Calculated properties

Experimentally, CuSe (P63/mmc) has a volume of 19.31 Å³/atom (diffraction).
Task: estimate the DFT-LDA result for copper(II) selenide (CuSe) (#129).
Answer: volume 17.9 Å³ per atom

Task: estimate the GGA-PBEsol result for BeHg2Te3 (#156).
Answer: volume 30.3 Å³ per atom

Q: What does Stillinger-Weber (force field) give for Cd4Se2STe (#25) (uniaxially strained by -3% along [100])?
A: The volume is 28.0 Å³ per atom.

Task: estimate the GGA-PBE result for Co3Ti3GeSi2 (#189) (uniaxially strained by -1% along [1-100]).
Answer: volume 13.2 Å³ per atom

Q: What does rev-vdW-DF2 give for MoWNb2S8 (#25)?
A: The volume is 18.3 Å³ per atom.

Q: What does MACE-MPA-0 (machine-learned potential) give for Ni7Si4 (#187) (+1% (0001) biaxial strain)?
A: The volume is 11.8 Å³ per atom.

Task: estimate the SCAN result for AlLaMgO4 (#107).
Answer: volume 11.9 Å³ per atom

Task: estimate the rev-vdW-DF2 result for TiSi3C4 (#25).
Answer: volume 12.4 Å³ per atom